DFT results

| compound | symmetry | system | functional | result | experimental value |
|---|---|---|---|---|---|
| Cu2MgO3 | Pmmn | - | r2SCAN | lattice constant a 4.021 Å; lattice constant b 9.351 Å; lattice constant c 3.179 Å | a = 4, b = 9.35, c = 3.19 Å (diffraction, on the paper's own axes) |
| CaCl6Na2Pb | R3 | S(Cl) (site 2 of 2), substitution level 1/18 | HSE06 | lattice constant a 7.134 Å; lattice constant c 19.16 Å; mean distance from the doped site to its 4 nearest neighbours 2.938 Å; change in volume per atom 0.659 % | - |
| fergusonite lutetium niobate | C2/c | - | HSE06 | lattice constant a 6.984 Å; lattice constant b 10.86 Å; lattice constant c 5.040 Å; density 7.729 g/cm³; mean distance to the nearest neighbour 1.937 Å; β of the conventional cell 131.7 ° | a = 6.981, b = 10.827, c = 5.041 Å (single crystal, single-crystal X-ray diffraction, on the paper's own axes) |
| Ca4PdN2 | Cmcm | As substituting for N, 25% As | r2SCAN | lattice constant a 3.702 Å; lattice constant b 12.35 Å; lattice constant c 13.10 Å; mean distance from the doped site to its 6 nearest neighbours 2.928 Å; change in volume per atom 9.551 % | - |
| O6Pt2RhZn | Cmmm | Cu(Pt), substitution level 1/6 | r2SCAN | lattice constant a 7.102 Å; lattice constant b 10.01 Å; lattice constant c 3.103 Å; mean distance from the doped site to its 6 nearest neighbours 2.007 Å; change in volume per atom -0.674 % | - |
| δ-molybdenum mononitride | P6_3mc | Ge(Mo) (site 1 of 2), substitution level 1/16 | r2SCAN | lattice constant a 5.748 Å; lattice constant c 5.692 Å; change in volume per atom 1.335 % | - |
| keithconnite (Pd20Te7) | - | Ga(Pd) (site 1 of 4), substitution level 1/20 | r2SCAN | lattice constant a 12.05 Å; lattice constant c 11.26 Å; mean distance from the doped site to its 10 nearest neighbours 2.758 Å; change in volume per atom 1.590 % | - |
| SSe2 | C2 | - | r²SCAN+D3(BJ) | lattice constant a 20.50 Å; lattice constant b 13.47 Å; lattice constant c 12.17 Å | - |
| AgLa2P4Pd3 | C222 | Cu(Pd) (4-fold site), substitution level 1/9 | r2SCAN | lattice constant a 6.165 Å; lattice constant b 6.178 Å; lattice constant c 9.677 Å; mean distance from the doped site to its 4 nearest neighbours 2.506 Å; change in volume per atom -0.267 % | - |
| CGa2Mn2Y | P4/mmm | - | r2SCAN | lattice constant a 4.027 Å; lattice constant c 5.536 Å | - |
| CdPd3 | Pm-3m | - | r2SCAN | lattice constant a 3.997 Å; density 11.23 g/cm³; mean distance to the nearest neighbour 2.826 Å; mean distance from Cd to its 12 nearest neighbours 2.826 Å | - |
| Al2AsB2N3 | Cm | - | r2SCAN | lattice constant a 15.29 Å; lattice constant b 2.627 Å; lattice constant c 4.972 Å; density 3.220 g/cm³; mean distance to the nearest neighbour 1.646 Å; β of the conventional cell 95.93 ° | - |
| Ga2HfTi2 | P4/mbm | - | r2SCAN | lattice constant a 7.252 Å; lattice constant c 3.248 Å; density 8.043 g/cm³; mean distance to the nearest neighbour 2.634 Å; shortest distance between two atoms 2.526 Å | - |
| β-GaSe | P63/mmc | Te substituting for Se, 1 in 16 | r²SCAN+D3(BJ) | lattice constant a 3.773 Å; lattice constant c 16.22 Å; mean distance from the doped site to its 3 nearest neighbours 2.609 Å; change in volume per atom 1.673 % | - |
| CeClSe | P4/nmm | - | PBEsol | lattice constant a 4.254 Å; lattice constant c 7.697 Å; density 6.068 g/cm³; mean distance to the nearest neighbour 2.929 Å; mean distance from Se to its 13 nearest neighbours 3.395 Å | - |
| juangodoyite C2CuNa2O6 | - | Pb(Na), substitution level 1/8 | r2SCAN | lattice constant a 5.643 Å; lattice constant b 8.275 Å; lattice constant c 6.166 Å; mean distance from the doped site to its 6 nearest neighbours 2.552 Å; change in volume per atom 2.497 % | - |
| SnVW | I4/mmm | - | r2SCAN | lattice constant a 3.182 Å; lattice constant c 21.25 Å | - |
| Se2Te3Zn5 | Imm2 | - | r2SCAN | lattice constant a 4.204 Å; lattice constant b 21.03 Å; lattice constant c 5.911 Å | - |
| Mg3TiRh4 | P4/mmm | - | r2SCAN | lattice constant a 4.342 Å; lattice constant c 6.192 Å | - |
| Heusler Co2FeGe | Fm-3m | - | r2SCAN | lattice constant a 5.703 Å | a = 5.738 Å (Heusler) |
| GaMn2Ta | Fm-3m | Nb(Ta), substitution level 1/8 | r2SCAN | lattice constant a 6.158 Å; mean distance from the doped site to its 8 nearest neighbours 2.673 Å; change in volume per atom 0.390 % | - |
| Cu5Pd2Rh | I4/mmm | - | r2SCAN | lattice constant a 3.846 Å; lattice constant c 13.77 Å; density 10.33 g/cm³; mean distance to the nearest neighbour 2.560 Å; shortest distance between two atoms 2.541 Å | - |
| KNb3O9Sr2 | P-3m1 | Ca(Sr), substitution level 1/4 | r2SCAN | lattice constant a 5.677 Å; lattice constant c 6.935 Å; mean distance from the doped site to its 12 nearest neighbours 2.816 Å; change in volume per atom -0.956 % | - |
| Al4CaCuPtSr | Pm | - | r2SCAN | lattice constant a 4.180 Å; lattice constant b 7.231 Å; lattice constant c 5.895 Å; density 4.926 g/cm³; mean distance to the nearest neighbour 2.640 Å; mean distance from Sr to its 15 nearest neighbours 3.417 Å | - |